Computed values

When a L12 TiIr3(1 1 1) slab (6.6 Å slab) is calculated with HSE06, the electron work function is 5.07 eV.

When Li_i× in Ca4Bi6O13 (space group Amm2, No. 38) (46-atom supercell) is calculated with r2SCAN, the theoretical largest eigenvalue gap in the neighborhood of the Fermi level is 2.034 eV and the theoretical energy gap between occupied and unoccupied states is 0.000 eV. Experimentally, undoped Ca4Bi6O13 (Amm2) has a band gap of 2.82 eV (powder, diffuse reflectance).

We ran PBEsol on Sr2La2CoTe2O12 (space group R-3) and found that its C44 is 52.21 GPa, its highest Γ-point phonon frequency of the simulation cell is 693.0 cm^-1, its Poisson's ratio (Hill) is 0.309, its longitudinal sound velocity v_l (polycrystalline) is 5.160 km/s, its transverse sound velocity v_t of the polycrystalline aggregate is 2.713 km/s and its Debye temperature derived from elastic moduli is 385.1 K.

We ran PBEsol on CsRbV2N4 (space group F-43m) and found that its Voigt–Reuss–Hill shear modulus is 40.66 GPa, its modulus of elasticity (Hill average) is 108.8 GPa, its C11 is 147.3 GPa, its C12 is 94.21 GPa, its C44 is 54.14 GPa and its Poisson's ratio (Hill) is 0.338.

When V_Sn× (4-fold site) in Sr2Rh4ZnSn3 (space group P-4m2, No. 115) (relative to the pure elements, supercell of 30 atoms) is calculated with HSE06 (remark: doubtful: it includes the strain energy of another functional's geometry), the ΔE_f is 2.76 eV.

We ran r²SCAN+rVV10 on a LaNi2Ga(10-10) slab (space group P6_3/mmc, No. 194) (14.4 Å slab) and found that its electron work function is 3.40 eV.

We ran HSE12 on a sheet of MnGeTe3 (space group R-3) (2 layers) and found that its net spin moment is 0.80 μB/atom.

When a Mg3Y3CuZn2(10-10) slab (space group P-62m, No. 189) (19.2 Å slab) is calculated with r²SCAN-L, the electron work function is 3.09 eV.

We ran r²SCAN+rVV10+SOC on Pb_Sn (site 3 of 4) in NiAuSn6 (space group C2/m, No. 12) (substituted fraction x = 1/24) (remark: doubtful: it includes the strain energy of another functional's geometry) and found that its substitutional energy is 0.20 eV.

We ran r2SCAN on Ga_Zn (site 2 of 4) in Hf3VZn8 (space group Cm, No. 8) (substituted fraction x = 1/24) and found that its substitutional energy is -0.33 eV.

When a neutral Ge vacancy (9-fold site) in Sr2PdGe2 (space group C2/m) (30-atom cell, from the pure elements) is calculated with r²SCAN+D3(BJ)-ATM (remark: doubtful: it includes the strain energy of another functional's geometry), the ΔE_f is 1.64 eV.

When Cs2BaZnCdS4 (space group Cm, No. 8) is calculated with MS-B86bl (remark: doubtful: it includes the strain energy of another functional's geometry), the formation energy from the elements is -1.18 eV/atom.